Simulation summary

Crystal & Space group & System & Functional & Result & lab value \\
\hline
GaScY₂N₄ & P2/m & - & DFT (PBEsol) & electron effective mass m* 0.20 m_e & - \\
wurtzite AlAs & P6₃mc & in the GaAs lattice & PET-OMAD-S (machine-learned potential) & B_0 72 GPa & unstrained AlAs (zincblende, F-43m): bulk modulus 74 GPa \\
Mn₃AgRb₂F₁₂ & R3̄m & - & r2SCAN meta-GGA & highest spin magnetic moment among all atomic sites 3.780 μB & - \\
InLiO₂ & Pna2₁ & under 4 GPa pressure & PBE0@PBE & calculated energy gap 3.79 eV & InLiO2 (I41/amd): optical gap 4.0 eV (from a Tauc plot, at an unstated temperature, by diffuse reflectance, on a powder) \\